| Crystal | Symmetry | System | lab value | Functional | Result |
|---|---|---|---|---|---|
| zircon-type hafnium orthosilicate | - | - | - | r2SCAN, Reuss's bound at 300 K | Reuss bulk modulus KR at 300 K (r2SCAN) 228.3 GPa |
| Sr2Bi2O5 | Pnma, orthorhombic | - | - | hybrid DFT (HSE06) | calculated minimum direct band gap 3.27 eV |
| magnesium silicofluoride | R-3, rhombohedral | temperature: 300, mass of: Si, mass: 195.1 | - | Boltzmann equation in r2SCAN, with Si's mass set to 195.1 | share of κ_lat due to interband phonon tunnelling at 300 K (r2SCAN, Boltzmann equation, mass substitution on one element) 3.10 %; relative weight of four-phonon processes in the scattering of heat-conducting phonons at 300 K after changing the mass of one atomic species (r2SCAN Boltzmann transport) 14.9 %; phonon MFP at 50% κL accumulation at 300 K from the r2SCAN BTE with the atomic mass of one element modified 28.7 nm; lattice thermal conductivity along the a axis at 300 K from the Boltzmann transport equation in r2SCAN with the atomic mass of one element changed 8.07 W/(m·K); b-axis lattice thermal conductivity at 300 K (BTE, r2SCAN) with the atomic mass of one element changed 8.07 W/(m·K); c-axis lattice thermal conductivity at 300 K from the Boltzmann transport equation in r2SCAN with the atomic mass of one element altered 10.08 W/(m·K) |
| NiSeS | I4/m, tetragonal | - | - | r2SCAN+rVV10 | ΔEf -0.2 eV per atom |
| ordered SbAsTe2.5S0.5 | R3m, rhombohedral | - | - | hybrid DFT (HSE06) | calculated energy band gap 0.5 eV |
| GeSbSe | Pnna, orthorhombic | temperature: 300 | - | r2SCAN+rVV10 | phonon thermal conductivity κph in the direction where it is highest, from the Boltzmann equation with r2SCAN at 300 K 2.68 W/(m·K); isotopically pure average lattice thermal conductivity at 300 K (r2SCAN, BTE) 1.96 W/(m·K); r2SCAN BTE 4ph share of heat-carrying phonon scattering at T = 300 K 13.8 %; phonon MFP at 50% of cumulative κL at 300 K from the Boltzmann transport equation with r2SCAN 59.3 nm; κph,a (300 K, r2SCAN BTE) 2.49 W/(m·K); BTE-calculated b-direction phonon thermal conductivity κph at 300 K in r2SCAN 2.68 W/(m·K) |
| Ca2ZrN2 | R-3m | - | - | r2SCAN+rVV10 | mass density 3.84 g/cm3; energy above the convex hull of competing phases 62 meV atom⁻¹; cohesive energy per atom 5.41 eV per atom; DOS at the Fermi level 0.33 per eV per atom |
| LiZnTiWO6 | R3, rhombohedral | - | - | r2SCAN+rVV10 | bulk modulus B0 191 GPa |
| MgTa2O4 | Pbcn, orthorhombic | - | - | DFT (r2SCAN) | net spin moment 0.0 μB/atom |
| Al3O3(PO4) | P31m, trigonal | - | - | DFT (r2SCAN) | bulk modulus B0 155 GPa |
| Sc4Ru2ZnAl(110) surface | P4/mmm, tetragonal | - | - | DFT (r2SCAN) | surface energy per unit area 1.7 J/m² |
| CaC2-type barium acetylide(001) surface | - | - | - | r2SCAN+rVV10 | surface energy per unit area 0.5 J/m² |
| Sb2Se3 | Pnma | - | formation enthalpy -127.7 kJ/mol, or -0.2647 eV/atom (298 K) | HSE06+D3 | ΔEf -0.3 eV per atom |
| UCo | I213, cubic | - | volume 16.05 Å³/atom (diffraction) | DFT (r2SCAN) | mean atomic volume 15 Å³ per atom |
| Be2SiC2 | P-4m2, tetragonal | - | - | r2SCAN+rVV10 | net spin moment 0.0 μB/atom |
| chalcopyrite lithium indium ditelluride | - | - | band gap 1.46 eV (chalcopyrite) | hybrid DFT (HSE06) | calculated energy band gap 2.3 eV |
| Ga3OCl5(11-1) surface | P21/c, monoclinic | - | - | r2SCAN+rVV10 | surface energy per unit area 0.1 J/m² |
| Sr5Ga6O14 | P21/c, monoclinic | - | - | DFT (r2SCAN) | G 37 GPa; E 100 GPa |
| Sr2PaP3 | C2/m | - | - | r2SCAN+rVV10 | calculated derivative of the energy gap with respect to ln V 2.18 eV; bandgap shift per unit pressure -32.2 meV per GPa; calculated dE_g^dir/d ln V 2.31 eV |
| RbKPdP2 | Cmcm, orthorhombic | - | - | DFT (r2SCAN) | λ (r2SCAN, 0.1 holes/atom) 0.90; logarithmic average phonon frequency ω_log at 0.1 holes per atom in r2SCAN 9.0 meV; superconducting critical temperature Tc at a hole doping of 0.1 per atom (anisotropic theory, r2SCAN) 6.2 K; r2SCAN-calculated critical temperature for superconductivity at a hole doping level of 0.1 per atom 6.0 K |
| TiIr2Be | Fm-3m, cubic | - | - | DFT (PBEsol) | mass density 14.32 g/cm3; energy above the convex hull of competing phases -26 meV atom⁻¹; DOS at the Fermi level 0.03 per eV per atom |
| SrMnO2 | R-3m | - | - | r2SCAN+U | mass density 5.26 g/cm3 |
| Ba3IrN3 | P63/m | - | - | DFT (r2SCAN) | ΔEf -0.6 eV per atom |
| Ca4Cu5O10 | Cmme, orthorhombic | - | - | r2SCAN+U | ΔEf -1.9 eV per atom |